First-principles data

According to DFT-PBEsol, KYS2 in R-3m (+0.75% biaxial strain in the (0001) plane) has a lattice parameter a of 4.021 angstrom, a lattice parameter c of 21.60 angstrom, a mass per unit volume of 3.164 g/cm^3, an average nearest-neighbor distance ⟨dNN⟩ of 2.847 angstrom, a shortest S–neighbor distance in the first coordination shell of 2.743 angstrom and a distance from sulfur to the furthest atom in its first coordination sphere of 2.743 angstrom. In experiments on unstrained KYS2 (R-3m), a = 4.022 Å (X-ray diffraction).
At the DFT (r2SCAN) level, ordered Ge0.75Si0.25 in P3m1 (-4.5% biaxial strain in the (0001) plane) shows a lattice parameter a of 3.771 angstrom, a lattice parameter c of 6.611 angstrom, a mass per unit volume of 5.018 g/cm^3, an average nearest-neighbor distance ⟨dNN⟩ of 2.351 angstrom, a shortest Ge–neighbor distance in the first coordination shell of 2.338 angstrom and a distance from germanium to the furthest atom in its first coordination sphere of 2.443 angstrom.
At the DFT-PBEsol level, ordered Cd0.5Hg0.5Te in P3m1 shows a lattice parameter a of 4.596 angstrom, a lattice parameter c of 7.533 angstrom, a mass per unit volume of 6.846 g/cm^3 and an average nearest-neighbor distance ⟨dNN⟩ of 2.816 angstrom.
According to DFT-PBEsol, 3R-AgInO2 (at 10 GPa) has a lattice parameter a of 3.180 angstrom, a lattice parameter c of 18.67 angstrom, a mass per unit volume of 7.756 g/cm^3, an average nearest-neighbor distance ⟨dNN⟩ of 2.049 angstrom, a shortest Ag–neighbor distance in the first coordination shell of 2.020 angstrom and a distance from silver to the furthest atom in its first coordination sphere of 2.020 angstrom. Experimentally, AgInO2 (R-3m) at ambient pressure has a = 3.277, c = 18.878 Å (diffraction).
According to DFT-PBEsol, body-centered cubic Li (at 0.5 GPa) has a lattice parameter a of 3.394 angstrom, a mass per unit volume of 0.590 g/cm^3, an average nearest-neighbor distance ⟨dNN⟩ of 2.939 angstrom, a shortest Li–neighbor distance in the first coordination shell of 2.939 angstrom, a distance from lithium to the furthest atom in its first coordination sphere of 2.939 angstrom and a ΔV/V0 of -3.393 %. Experimentally, Li (Im-3m) at ambient pressure has a density of 0.534 g/cm³ (at STP). Experimentally, Li (cI2, Im-3m) at ambient pressure has a = 3.509 Å (298 K).
At the DFT-PBEsol level, TaNbCN in P3m1 shows a lattice parameter a of 3.243 angstrom, a lattice parameter c of 5.850 angstrom, a mass per unit volume of 9.345 g/cm^3 and an average nearest-neighbor distance ⟨dNN⟩ of 2.018 angstrom.
At the DFT-PBEsol level, LaAl2Ge2 in P-3m1 (+1% uniaxial strain along [0001]) shows a lattice parameter a of 4.266 angstrom, a lattice parameter c of 7.001 angstrom, a mass per unit volume of 5.089 g/cm^3, an average nearest-neighbor distance ⟨dNN⟩ of 2.659 angstrom, a shortest La–neighbor distance in the first coordination shell of 3.101 angstrom and a distance from lanthanum to the furthest atom in its first coordination sphere of 3.101 angstrom. When unstrained LaAl2Ge2 (P-3m1) is measured, a = 4.297, c = 7.013 Å (powder, X-ray diffraction).
According to DFT-PBEsol, AlBP2 in P-4m2 (at 5 GPa) has a lattice parameter a of 3.420 angstrom, a lattice parameter c of 5.170 angstrom, a mass per unit volume of 2.739 g/cm^3, an average nearest-neighbor distance ⟨dNN⟩ of 2.083 angstrom, a shortest B–neighbor distance in the first coordination shell of 2.014 angstrom and a distance from boron to the furthest atom in its first coordination sphere of 2.014 angstrom.
According to DFT-PBEsol, ordered Sc0.5Al0.5N in P-4m2 (-2.4% biaxial strain in the (001) plane) has a lattice parameter a of 3.173 angstrom, a lattice parameter c of 4.774 angstrom, a mass per unit volume of 3.453 g/cm^3, an average nearest-neighbor distance ⟨dNN⟩ of 1.953 angstrom, a shortest Sc–neighbor distance in the first coordination shell of 2.057 angstrom and a distance from scandium to the furthest atom in its first coordination sphere of 2.057 angstrom.
At the DFT-PBEsol level, cubic Mg2Ge (at 3 GPa) shows a lattice parameter a of 6.255 angstrom, a mass per unit volume of 3.291 g/cm^3, an average nearest-neighbor distance ⟨dNN⟩ of 2.708 angstrom, a shortest Mg–neighbor distance in the first coordination shell of 2.708 angstrom, a distance from magnesium to the furthest atom in its first coordination sphere of 2.708 angstrom and a ΔV/V0 of -4.984 %. Experiment gives Mg2Ge (Fm-3m) at ambient pressure a = 6.38 Å (300 K). Experiment gives Mg2Ge (antifluorite, Fm-3m) at ambient pressure a density of 3.08 g/cm³.
At the DFT-PBEsol level, KLaS2 in R-3m (at 1.5 GPa) shows a lattice parameter a of 4.205 angstrom, a lattice parameter c of 21.33 angstrom, a mass per unit volume of 3.694 g/cm^3, an average nearest-neighbor distance ⟨dNN⟩ of 2.938 angstrom, a shortest K–neighbor distance in the first coordination shell of 3.172 angstrom and a distance from potassium to the furthest atom in its first coordination sphere of 3.172 angstrom. As measured, KLaS2 (R-3m) at ambient pressure has a = 4.265 Å (X-ray diffraction).
According to DFT-PBEsol, ceria (CeO2) in Fm-3m has a lattice parameter a of 5.398 angstrom, a mass per unit volume of 7.269 g/cm^3, an average nearest-neighbor distance ⟨dNN⟩ of 2.337 angstrom, a shortest Ce–neighbor distance in the first coordination shell of 2.337 angstrom and a distance from cerium to the furthest atom in its first coordination sphere of 2.337 angstrom. As measured, CeO2 (Fm-3m) has a = 5.409 Å (polycrystal, Powder X-ray diffraction) and a density of 7.215 g/cm³ (fluorite, crystal density).
At the DFT-PBEsol level, ZnO in Cmc21 shows a lattice parameter a of 3.237 angstrom, a b lattice parameter of 5.607 angstrom, a lattice parameter c of 5.226 angstrom, a mass per unit volume of 5.698 g/cm^3, an average nearest-neighbor distance ⟨dNN⟩ of 1.973 angstrom and an average distance from Zn to its 4 nearest neighbors of 1.975 angstrom. In the lab, ZnO (hexagonal (6mm), P63mc) shows a density of 5.68 g/cm³ (single crystal).
According to DFT-PBEsol, silver subfluoride (Ag2F) (-1% uniaxial strain along [1-100]) has a lattice parameter a of 2.925 angstrom, a lattice parameter c of 5.755 angstrom, a mass per unit volume of 9.070 g/cm^3, an average nearest-neighbor distance ⟨dNN⟩ of 2.453 angstrom, a shortest F–neighbor distance in the first coordination shell of 2.453 angstrom and a distance from fluorine to the furthest atom in its first coordination sphere of 2.454 angstrom. Experiment gives unstrained Ag2F (P-3m1) a density of 8.6 g/cm³ (298 K). Experiment gives unstrained Ag2F (hexagonal, CdI2 type, P-3m1) a = 2.996, c = 5.691 Å (X-ray powder diffraction).
According to DFT-PBEsol, ZrTi2C3 in P-3m1 has a lattice parameter a of 3.136 angstrom, a lattice parameter c of 7.642 angstrom, a mass per unit volume of 5.689 g/cm^3 and an average nearest-neighbor distance ⟨dNN⟩ of 2.197 angstrom.
At the DFT-PBEsol level, NiAs-type RhTe shows a lattice parameter a of 4.011 angstrom, a lattice parameter c of 5.594 angstrom, a mass per unit volume of 9.822 g/cm^3 and an average nearest-neighbor distance ⟨dNN⟩ of 2.705 angstrom. In experiments on RhTe (P63/mmc), a = 3.99 Å (NiAs type).
According to DFT-PBEsol, zinc-blende AlP in F-43m (at 3 GPa) has a lattice parameter a of 5.409 angstrom, a mass per unit volume of 2.433 g/cm^3, an average nearest-neighbor distance ⟨dNN⟩ of 2.342 angstrom, a shortest Al–neighbor distance in the first coordination shell of 2.342 angstrom, a distance from aluminum to the furthest atom in its first coordination sphere of 2.342 angstrom and a ΔV/V0 of -3.177 %. When AlP (F-43m) at ambient pressure is measured, a = 5.467 Å. When AlP (cubic, F-43m) at ambient pressure is measured, the density is 2.4 g/cm³ (300 K).
At the DFT-PBEsol level, HfZr2NbN4 in P-6m2 shows a lattice parameter a of 3.097 angstrom, a lattice parameter c of 10.90 angstrom, a mass per unit volume of 9.347 g/cm^3 and an average nearest-neighbor distance ⟨dNN⟩ of 2.232 angstrom.
According to DFT-PBEsol, ScAgSe2 in P-3m1 (-0.75% biaxial strain in the (0001) plane) has a lattice parameter a of 3.828 angstrom, a lattice parameter c of 6.507 angstrom, a mass per unit volume of 6.250 g/cm^3, an average nearest-neighbor distance ⟨dNN⟩ of 2.721 angstrom, a shortest Sc–neighbor distance in the first coordination shell of 2.698 angstrom and a distance from scandium to the furthest atom in its first coordination sphere of 2.698 angstrom. Experiment gives unstrained ScAgSe2 (orthorhombic, AgErSe2 type, P212121) a density of 5.33 g/cm³ (X-ray density).
At the DFT-PBEsol level, antiperovskite Sr3NBi shows a lattice parameter a of 5.180 angstrom, a mass per unit volume of 5.806 g/cm^3 and an average nearest-neighbor distance ⟨dNN⟩ of 2.804 angstrom. Experimentally, Sr3NBi (Pm-3m) has a = 5.207 Å (Guinier powder XRD).
At the DFT-PBEsol level, γ-CuBr shows a lattice parameter a of 5.589 angstrom, a mass per unit volume of 5.458 g/cm^3, an average nearest-neighbor distance ⟨dNN⟩ of 2.420 angstrom and an average distance from Br to its 4 nearest neighbors of 2.420 angstrom. When it is measured, a = 5.691 Å (sphalerite, 298 K) and the density is 5.05 g/cm³.
According to DFT-PBEsol, D022 VAl3 has a lattice parameter a of 3.738 angstrom, a lattice parameter c of 8.246 angstrom, a mass per unit volume of 3.801 g/cm^3, an average nearest-neighbor distance ⟨dNN⟩ of 2.643 angstrom, a shortest V–neighbor distance in the first coordination shell of 2.643 angstrom and a distance from vanadium to the furthest atom in its first coordination sphere of 2.783 angstrom. Experiment gives VAl3 (I4/mmm) a = 3.78, c = 8.321 Å (D022).
According to DFT-PBEsol, fcc Cu (at 4.5 GPa) has a lattice parameter a of 3.538 angstrom, a mass per unit volume of 9.533 g/cm^3, an average nearest-neighbor distance ⟨dNN⟩ of 2.502 angstrom, a shortest Cu–neighbor distance in the first coordination shell of 2.502 angstrom, a distance from copper to the furthest atom in its first coordination sphere of 2.502 angstrom and a ΔV/V0 of -2.538 %. Experiment gives Cu (Fm-3m) at ambient pressure a density of 8960 kg/m³ (at STP). Experiment gives Cu (cubic, Fm-3m) at ambient pressure a = 3.61 Å.
At the DFT-PBEsol level, delta-Al3Ni2 (+2% uniaxial strain along [0001]) shows a lattice parameter a of 3.989 angstrom, a lattice parameter c of 4.957 angstrom, a mass per unit volume of 4.822 g/cm^3, an average nearest-neighbor distance ⟨dNN⟩ of 2.435 angstrom, a shortest Ni–neighbor distance in the first coordination shell of 2.414 angstrom and a distance from nickel to the furthest atom in its first coordination sphere of 2.721 angstrom. Experiment gives unstrained Al3Ni2 (D5_13 type, P-3m1) a = 4.04, c = 4.9 Å. Experiment gives unstrained Al3Ni2 (P-3m1) a density of 4.9 g/cm³.